Simulation summary

With HSE03, we obtain for a 2D sheet of MoW2S4Se2 (isotropic in-plane strain of +3%) a calculated smallest direct gap of 1.795 eV. Calculations on MgAgAs-type PtTiGe with HSE06 yield a calculated smallest direct gap of 2.661 eV. Calculations on AlGaN2 (P4/mmm) with r2SCAN yield a calculated smallest direct gap of 2.602 eV. With PBEsol, we obtain for Ti2HfSiO8 (Pmm2) a calculated smallest direct gap of 2.029 eV. With WC, we obtain for tetragonal TiBaO3 (P4mm) a calculated smallest direct gap of 2.191 eV. As measured, it has a smallest direct gap of 3.05 eV (298 K, optical absorption). Calculations on Ag3AsS3 (C2/c) (-3% uniaxial strain along [001], other dimensions held) with HSE06@PBE yield a calculated smallest direct gap of 2.689 eV. In experiments on unstrained Ag3AsS3 (R3c), the smallest direct gap is 2.17 eV (optical absorption). Calculations on Ga2BP3 (P3m1) with rev-vdW-DF2 yield a calculated smallest direct gap of 0.933 eV. Calculations on cubic TiCaO3 (Pm-3m) with PBE yield a calculated smallest direct gap of 2.383 eV. In experiments on TiCaO3 (orthorhombic perovskite, Pnma), the smallest direct gap is 3.5 eV (Gamma-Gamma, approximate). Calculations on ScAlN2 (P4/mmm) with r²SCAN0 yield a calculated smallest direct gap of 2.904 eV. Calculations on GaNaK2As2 (Ibam) with PBE0@PBE yield a calculated smallest direct gap of 2.285 eV. With HSE03, we obtain for Cd2Mg5O7 (C2/m) a calculated smallest direct gap of 3.825 eV. Calculations on Ag5Cl3I2 (Immm) with HSE06@PBE yield a calculated smallest direct gap of 1.916 eV. With HSE06@PBE, we obtain for a 2D sheet of GeSb2Se2Te2 a calculated smallest direct gap of 1.076 eV. Calculations on K2NiF4-type ZrSr2O4 (-2.4% uniaxial deformation along [001]) with HSE06@PBE yield a calculated smallest direct gap of 5.124 eV. With HSE06@PBE, we obtain for Ta2LiNaO6 (Cmmm) a calculated smallest direct gap of 4.618 eV. Calculations on AlInCO (P63mc) with HSE06 yield a calculated smallest direct gap of 1.322 eV. Calculations on SbSCl (Pnma) with HSE06@PBE yield a calculated smallest direct gap of 2.457 eV. Calculations on geikielite (TiMgO3) (at 9 GPa) with PBE0 yield a calculated smallest direct gap of 6.151 eV. Experimentally, TiMgO3 (geikielite, R-3) at ambient pressure has a band gap of 3.7 eV. Calculations on rhombohedral perovskite AlLaO3 (+0.75% uniaxial deformation along [11-20]) with PBE0 yield a calculated smallest direct gap of 6.043 eV. Experiment gives unstrained AlLaO3 (R-3c) a band gap of 5.6 eV (single crystal, optical measurement). With HSEsol, we obtain for rhombohedral AlBiO3 (+1.2% uniaxial deformation along [0001]) a calculated smallest direct gap of 4.231 eV. Calculations on TlAlPAs (Pmm2) (on the lattice of InAlPAs) with HSE06 yield a calculated smallest direct gap of 1.047 eV. With revPBE, we obtain for a 2D sheet of BiSbSTe2 (isotropic in-plane strain of +1%) a calculated smallest direct gap of 1.039 eV. With HSE06@PBE, we obtain for ZnCdCaO3 (P3m1) a calculated smallest direct gap of 1.945 eV. With HSE06@PBE, we obtain for NaIO2H2 (Cmcm) a calculated smallest direct gap of 3.531 eV.